Sb2Se2Te [R-3m], -1% uniaxial strain along [11-20] by MACE-MPA-0+D3(BJ) (machine-learned potential) => V/N 27.8 Å³/atom; vs lab value: unstrained Sb2Se2Te (R3m): volume 28.79 Å³/atom (diffraction)
In5GaP4Sb2 [Cm, no. 8], -0.8% biaxial strain parallel to (001) by PBEsol => V/N 27.0 Å³/atom
Pt2Cu4Al9 [P-3m1] by EAM (force field) (remark: doubtful: it relaxed to a cell whose proportions differ from the given one's by over 8%) => V/N 15.9 Å³/atom
ordered In2.5Ga0.5NAs2 [Cm, no. 8], -2% biaxial strain parallel to (010) by GAM => V/N 24.4 Å³/atom
Sr2Au4AgSn3 [P-4m2], +2% biaxial strain in the (001) plane by HSE06 => V/N 25.1 Å³/atom
CaO6I2 [C2/c, no. 15] by TM => V/N 15.0 Å³/atom; vs lab value: CaO6I2 (P21/c): volume 15.66 Å³/atom (diffraction)
W2CoPtNi2 [P4mm, no. 99] by r2SCAN (remark: doubtful) => V/N 13.2 Å³/atom
L12 Pd3Sn [Pm-3m, no. 221] by vdW-DF-C09 => V/N 15.9 Å³/atom; vs lab value: volume 15.61 Å³/atom (diffraction)
Hf2Sn3S2Se8 [P3m1, no. 156], +4.5% biaxial strain parallel to (0001) by HSE06+D3 => V/N 27.1 Å³/atom
Pd2PtC2 [C2], -3% biaxial strain in the (010) plane by r2SCAN => V/N 12.3 Å³/atom
gallium(II) sulfide (GaS) [Cmcm, no. 63] by rev-vdW-DF2 => V/N 21.8 Å³/atom; vs lab value: GaS (P63/mmc): volume 21.57 Å³/atom (diffraction)
Ge8SiC7 [P3m1, no. 156], at p = 1 GPa by r2SCAN+rVV10 => V/N 13.4 Å³/atom
Ba2AlSnAs [P2_1/m, no. 11] by MACE-MPA-0 (machine-learned potential) => V/N 36.5 Å³/atom
krypton (Kr) [P6_3/mmc, no. 194], uniaxially strained by +2% along [1-100] by rVV10 => V/N 42.5 Å³/atom
NbMo3C4 [Fmm2, no. 42] by HSE06 => V/N 10.4 Å³/atom
BaAl2NbO6 [I-42m] by PBEsol => V/N 10.6 Å³/atom